[PBE+U] BaNi2Mn2O8 (space group No. 148): atomic volume = 13 Å³/atom
[DFT (r2SCAN)] K2Te (space group Fm-3m): theoretical density = 2.494 g/cm^3, average nearest-neighbor distance = 3.544 angstrom, unit cell dimension a = 8.184 angstrom, avg. NN distance at the K site (4 neighbors) = 3.544 angstrom [experimental value: density 2.52 g/cm³ (fluorite, pycnometric), a = 8.152 Å (antifluorite)]
[DFT (LDA)] CdZnSSe (space group No. 160): calculated minimum direct band gap = 1.052 eV [experimental value: Cd0.5Zn0.5S0.5Se0.5 (wurtzite, P63mc): band gap 2.43 eV (film, 300 K, optical transmission)]
[DFT (PBE)] WMoN2 (space group No. 25), under biaxial strain of +1% in the (010) plane: unit cell dimension a = 2.901 angstrom, lattice parameter b = 2.863 angstrom, c-axis length = 5.030 angstrom, theoretical density = 12.24 g/cm^3, average nearest-neighbor distance = 2.185 angstrom, minimum first-shell distance around Mo = 2.200 angstrom
[DFT (PBE)] AgCuSn (space group No. 139), +1% uniaxial deformation along [110]: average DOS within approximately ±0.2 eV of the Fermi level = 0.342 states/eV per atom, elastic strain energy = 0.429 meV atom⁻¹, uniaxial tensile stress (negative in compression) = 0.580 GPa
[r²SCAN+D3(BJ)] AlPSe4 (space group No. 23), lattice fixed to that of AlPS4: calculated minimum direct band gap = 1.598 eV
[DFT (PBEsol)] RuNiAl2 (space group P4/mmm): average DOS within approximately ±0.2 eV of the Fermi level = 0.243 states/eV per atom, Fermi velocity averaged over the Fermi surface = 6.026 10⁵ m/s
[DFT (PBE)] Ge3Si3N8 (space group Cc), -0.75% biaxial strain in the (001) plane: longest Si bond length in the first coordination shell = 1.774 angstrom, relative change in the (001) interplanar spacing = 0.458 %
[DFT (PBE)] InGaAsBi (space group No. 25), under biaxial strain of -1.2% in the (100) plane: elastic strain energy = 2.144 meV atom⁻¹, direction-averaged in-plane stress σip (positive for tension) = -0.949 GPa
[vdW-DF] PbCl2-type SnCl2, under biaxial strain of +4.5% in the (100) plane (remark: doubtful): me* = 0.98 m0
[PW91] LaAuAl3 (space group I4mm), at 6 GPa: average DOS within approximately ±0.2 eV of the Fermi level = 0.245 states/eV per atom
[DFT (PBEsol)] RhCo (space group No. 74) (remark: doubtful: it includes the strain energy of another functional's geometry): ΔHf = 0.1 eV/atom
[DFT (PBEsol)] PbBi2Te4 (space group No. 119): atomic volume = 35 Å³/atom
[r²SCAN+D3(BJ)] Ga2TeSe (space group No. 160), under biaxial strain of -2.4% in the (0001) plane (remark: without LO-TO splitting): highest-frequency Γ mode without LO–TO splitting = 306 cm⁻¹
[DFT (PBE)] CuInSn (space group No. 156): atomic volume = 22 Å³/atom
[MACE-MPA-0 (machine-learned potential)] Nb3Zr2N5 (space group R-3m): atomic volume = 11 Å³/atom
[DFT (PBEsol)] monoclinic NiWO4: unit cell dimension a = 4.530 angstrom, lattice parameter b = 5.627 angstrom, c-axis length = 4.893 angstrom, theoretical density = 8.162 g/cm^3, average nearest-neighbor distance = 1.877 angstrom, lattice angle β of the conventional cell = 90.14 degrees [experimental value: a = 4.599, b = 5.664, c = 4.91 Å (powder X-ray diffraction, on the paper's own axes)]
[PET-MAD-S 1.6 (machine-learned potential)] Hf2ZrRuN4 (space group No. 47), under biaxial strain of +0.8% in the (001) plane: elastic strain energy = 1.925 meV atom⁻¹, direction-averaged in-plane stress σip (positive for tension) = 3.402 GPa
[DFT (PBE)] NaLiNb2O6 (space group No. 146), P = 3 GPa: me* = 1.29 m0
[DFT (LDA)] Sb2SeTe2, 2D slab, biaxially strained in plane by +0.8% (remark: doubtful): IP = 5.2 eV
[PBE+D3(BJ)] Al2AsP (space group No. 115), -3% uniaxial deformation along [001] (remark: doubtful): mean clamped-ion dielectric constant = 8.700
[SevenNet-0 (machine-learned potential)] spinel Sc2MnS4, +0.8% uniaxial deformation along [001]: elastic strain energy = 0.186 meV atom⁻¹, uniaxial tensile stress (negative in compression) = 0.357 GPa
[DFT (PBE)] VTiGe2 (space group No. 65): ΔHf = -0.3 eV/atom
[DFT (r2SCAN)] CrMn3O8 (space group No. 12): magnetic moment = 0.1 μ_B/atom
[revPBE] TaAs (space group I41md) (remark: doubtful: it includes the strain energy of another functional's geometry): ΔHf = -0.5 eV/atom
[r²SCAN+rVV10] 2H-WS2 (space group P63/mmc): elastic modulus C33 = 48.88 GPa, elastic modulus C44 = 15.96 GPa, Voigt-Reuss-Hill Poisson ratio ν_VRH = 0.211
[DFT (LDA)] Bi2SbS3 (space group No. 164), P = 1 GPa: calculated E_gap = 0.0 eV
[DFT (PBEsol)] Cs2PNO6 (space group Pm), +2% biaxial strain in the (100) plane: atomic volume = 23 Å³/atom
[DFT (PBE)] ZrSiO4 (space group No. 65): harmonic mean of the directional hole effective masses = 1.749 m0
[DFT (PBEsol)] NaSbF6 (space group Fm-3m): calculated minimum direct band gap = 4.971 eV
[PBE0] WMoSe4 (space group Pmmn), -1.5% uniaxial strain along [001]: calculated minimum direct band gap = 2.296 eV [experimental value: unstrained WMoSe4 (alloy, P63/mmc): smallest direct gap 1.56 eV (optical absorption at room temperature)]
[DFT (LDA)] VSn2S2Se4 (space group No. 8), (001) plane strained biaxially by +2.25%, remaining dimensions unchanged: average DOS within approximately ±0.2 eV of the Fermi level = 0.547 states/eV per atom, degree of spin polarisation around EF = 47.50 %, largest atomic spin magnetic moment = 0.815 μ_B